Simulation summary

Compound & Space group & Functional & Remark & Calculated band gap [eV] & observed \\
\hline
MgAl$_2$GeN$_4$ & Pmn2$_1$, no. 31 & G0W0 with spin-orbit coupling & - & 5.48 & - \\
Tb$_4$Se$_5$ & I4/m, no. 87 & r2SCAN & 4f levels left out & 0.00 & - \\
Mn3Nb6O11 & P-3m1 & r2SCAN+U & - & 0.59 & - \\
MgCd2Se3 & Cmc21 & G0W0 with spin-orbit coupling & - & 2.61 & - \\
BaMg2S3 & C2/m & HSE06 & - & 2.91 & - \\
MgBeSi2P4 & I-4 & TASK & - & 2.03 & - \\
Ba$_4$BiAsO & I4mm, no. 107 & r2SCAN+rVV10 & - & 0.87 & - \\
Cu2MgSiSe4 & Pmn21 & r2SCANh & - & 2.06 & - \\
hexagonal Co$_3$N & - & r2SCAN & - & 0.00 & - \\
W17O47 & P2/m & r2SCANh & - & 0.00 & - \\
NaNbO2 & P63/mmc & r2SCANh & - & 2.29 & - \\
Y$_4$GeS$_3$ & Pm$\bar{3}$m, no. 221 & r2SCAN & - & 0.00 & - \\
InAl$_2$F$_9$ & P$\bar{3}$c1, no. 165 & DD-RSH-CAM with spin-orbit coupling & - & 12.84 & - \\
ScAlCO & P6$_3$mc, no. 186 & HSE06 & - & 2.20 & - \\
ilmenite AgSbO$_3$ & - & r2SCANh & - & 1.62 & optical gap = 2.5 eV (at room temperature, by spectroscopic ellipsometry, on a pressed pellet) \\
CsGaP & Immm, no. 71 & HSE06 & - & 0.38 & - \\